Calculated properties

tetragonal RbZn4As3 in P4/mmm, uniaxial [110] strain of -0.8% | PBEsol+D3(BJ) | volume 20.5 Å³ per atom; vs lab value: unstrained RbZn4As3 (P4/mmm): volume = 22.52 Å³/atom (200 K, diffraction)
monoclinic InGaAlP3 in Cm, Cm site ordering, fraction of unlike pairs = 57% | PET-OMAD-S+D3(BJ) (machine-learned potential) | volume 21.3 Å³ per atom
orthorhombic BaSrTi2O6 in Amm2, +2% equibiaxial strain in (001) | rigid-ion Morse (force field) (remark: doubtful) | volume 12.8 Å³ per atom
Te in Pmma | DFT-PBE (remark: doubtful: it relaxed to a cell whose proportions differ from the given one's by over 8%) | volume 33.2 Å³ per atom; vs lab value: Te (P3221): volume = 33.77 Å³/atom (diffraction)
ZnTe in F-43m, at 2 GPa | Stillinger-Weber (force field) | volume 27.4 Å³ per atom; vs lab value: ZnTe (F-43m) at ambient pressure: volume = 28.22 Å³/atom (diffraction)
orthorhombic tridymite (SiO2) in C2221 | rigid-ion Morse (force field) | volume 15.2 Å³ per atom; vs lab value: volume = 15.08 Å³/atom (diffraction)
rhombohedral SiGe in R-3m, +2% equibiaxial strain in (0001) | GFN1-xTB (tight binding) | volume 23.7 Å³ per atom
Fe9CoPd2 in P4/mmm | PET-OMat-S (machine-learned potential) | volume 12.5 Å³ per atom
cubic Li3Zn in Fm-3m | DFT-PBEsol | volume 15.9 Å³ per atom
cubic MgO in Fm-3m, uniaxial [111] strain of -0.8% | PET-OMat-S (machine-learned potential) | volume 9.6 Å³ per atom; vs lab value: unstrained MgO (Fm-3m): volume = 9.34 Å³/atom (296 K, diffraction)
MgZnO2 in Cm | rigid-ion Morse (force field) | volume 11.8 Å³ per atom
monoclinic SnSi2O6 in C2 | rigid-ion Morse (force field) | volume 14.8 Å³ per atom
monoclinic Ta2W2MoN5 in C2, under 8 GPa pressure | PET-OMat-S (machine-learned potential) | volume 10.3 Å³ per atom
tetragonal MoRuN in I-4m2, under 12 GPa pressure | DFT-r2SCAN | volume 11.3 Å³ per atom
β-Lu2Si2O7 | DFT-PBEsol | volume 12.5 Å³ per atom; vs lab value: volume = 12.51 Å³/atom (293 K, diffraction)
trigonal CoAg2Cu5 in P3m1, uniaxial [1-100] strain of -2.25% | DFT-PBE | volume 13.4 Å³ per atom